Calculated properties

With PET-MAD-S 1.6+D3(BJ) (machine-learned potential), we obtain for Bi4TeSe5 [#8] an average volume per atom of 29.8 Å^3/atom. With DFT (r2SCAN), we obtain for Bi2Pd [#205] an average volume per atom of 25.9 Å^3/atom. Measurements on Bi2Pd (I4/mmm) find a volume of 24.46 Å³/atom (diffraction). With PET-OMat-S (machine-learned potential), we obtain for PdCaTe [#216] an average volume per atom of 25.0 Å^3/atom. Calculations on Sn3PbSe4 [#65] with DFT (PBEsol) yield an average volume per atom of 26.8 Å^3/atom. Calculations on CrV7 [#139] ((001) plane strained biaxially by -1.5%) with DFT (r2SCAN) yield an average volume per atom of 12.8 Å^3/atom. With DFT (LDA), we obtain for In4N2PAs [#82] an average volume per atom of 20.0 Å^3/atom. With DFT (PBEsol), we obtain for InMo4B2P [#187] an average volume per atom of 13.7 Å^3/atom. Calculations on Cd2ZnIr3Sr6 [#8] with DFT (PBEsol) yield an average volume per atom of 33.4 Å^3/atom. Calculations on Bi2Ni [#12] (P = 1.5 GPa) with DFT (PBEsol) yield an average volume per atom of 22.5 Å^3/atom. With HSE12s, we obtain for Ga6Ca4O13 [#217] an average volume per atom of 15.7 Å^3/atom. Calculations on SnTaBa2O6 [#225] with DFT (r2SCAN) yield an average volume per atom of 15.0 Å^3/atom. With PET-OMat-S (machine-learned potential), we obtain for NiCoIr2Ge8 [#139] an average volume per atom of 16.6 Å^3/atom.